At the PBEsol level, Sn4SSeTe2 (space group C2/m) shows an average volume per atom of 27.9 Å^3/atom.
At the PET-OMat-S+D3(BJ) (machine-learned potential) level, Cd4Hg2SSeTe4 (space group #21) (+0.5% biaxial strain parallel to (001)) shows an average volume per atom of 32.2 Å^3/atom.
At the HSE06 level, CaGe2O5 (space group #2) shows an average volume per atom of 11.4 Å^3/atom. Experimentally, it has a volume of 11.35 Å³/atom (diffraction).
At the r²SCAN level, CuS2Sc5Se6 (space group #160) shows an average volume per atom of 23.5 Å^3/atom.